Calculated properties

Hf3SnO8 [Immm, orthorhombic] was studied in GGA-PBEsol, where its volume equals 12.3 Å³ per atom.
Ge2ZrSnO6 [R3m, rhombohedral] (at 9 GPa) was studied in GGA-PBEsol, where its volume equals 13.0 Å³ per atom.
As measured, PtFe (P4/mmm) has a volume of 13.80 Å³/atom (diffraction). L10 PtFe [P4/mmm] was studied in MEAM (force field) (remark: not the ground state), where its volume equals 13.3 Å³ per atom.
RuFeTe4 [P2/m, monoclinic] (+2% uniaxial strain along [010]) was studied in DFT-LDA, where its volume equals 21.2 Å³ per atom.
In experiments on unstrained BaTiO3 (Pm-3m), the volume is 12.87 Å³/atom (diffraction). Within rigid-ion Morse (force field), cubic BaTiO3 [Pm-3m] (+1% biaxial strain in the (001) plane) is found to have a volume of 12.9 Å³ per atom.
In the lab, SrSnO3 (Pnma) shows a volume of 13.07 Å³/atom (diffraction). Within MACE-MPA-0 (machine-learned potential), SrSnO3 [P3m1] is found to have a volume of 14.3 Å³ per atom.
Ba3Al3SiGe2 [R32, rhombohedral] (+1.5% biaxial strain in the (0001) plane) was studied in GGA-PBE, where its volume equals 29.1 Å³ per atom.
Experiment gives InP (F-43m) a volume of 25.03 Å³/atom (diffraction). wurtzite InP [P63mc] was studied in r2SCAN+D3(BJ), where its volume equals 25.3 Å³ per atom.
V2TaCrC4 [C2/m, monoclinic] was studied in PET-OMat-S (machine-learned potential), where its volume equals 9.6 Å³ per atom.
Measurements on CdS (P63mc) find a volume of 25.12 Å³/atom (diffraction). Within r²SCAN, wurtzite CdS is found to have a volume of 25.5 Å³ per atom.
As measured, unstrained SiO2 (P3221) has a volume of 12.55 Å³/atom (diffraction). alpha-quartz SiO2 [P3121] (+1.5% biaxial strain in the (0001) plane) was studied in non-SCC DFTB (tight binding), where its volume equals 12.7 Å³ per atom.
Ti3N2O3 [Cmc21] was studied in GGA-PBEsol, where its volume equals 11.4 Å³ per atom.
Within MACE-MPA-0 (machine-learned potential), TiPdZn2 [P4/mmm, tetragonal] is found to have a volume of 15.1 Å³ per atom.
HfZrW2Mo2 [Imm2] was studied in SevenNet-0 (machine-learned potential), where its volume equals 18.5 Å³ per atom.
Pd3CoB4 [Pm, monoclinic] was studied in PET-OMat-S (machine-learned potential), where its volume equals 10.0 Å³ per atom.
Within GGA-PBE, BaPbTiSnO6 [P4/nmm, tetragonal] is found to have a volume of 13.5 Å³ per atom.